Crystal; Space group; Theory; Calculated bandgap [eV]; expt.
Sr3W2O9; C2/c; DFT-r2SCAN; 3.3; -
RbVTeO6; Ima2; DFT-HSE06; 3.5; -
YPd2B2C; I4/mmm; DFT-r2SCAN; 0.0; band gap = 0 eV (a metal, no gap)
Cs3BiBr6; P21/c; DFT-HSE06; 4.4; -
CrNiB3; Cmcm; DFT-r2SCAN; 0.0; -
BaAu2Si2; I4/mmm; DFT-r2SCAN; 0.0; -
ScTeI; Pmmn; G0W0 with spin-orbit coupling; 1.7; -
tetragonal CsPb2Cl5; -; DD-RSH-CAM with spin-orbit coupling; 5.2; optical gap = 4.46 eV (powder, diffuse reflectance onset)
Li2Ge2VB3O12; I-4; G0W0 with spin-orbit coupling; 5.8; -
Mg2CdP2; P-3m1; DFT-r2SCAN; 0.9; -
BaLa2O4; Pnma; DD-r2SCANH with spin-orbit coupling; 5.4; -
zinc-blende ZnS; F-43m; DD-r2SCANH with spin-orbit coupling; 3.8; band gap = 3.6 eV (sphalerite)
ZnHBr; P212121; G0W0 with spin-orbit coupling; 6.2; -
CaLaN2H; R3m; GW (G0W0@r2SCAN); 2.7; -
RhAlSi; Pnma; DFT-r2SCAN; 0.0; -
PbCN2; Pnma; DFT-HSE06; 2.5; -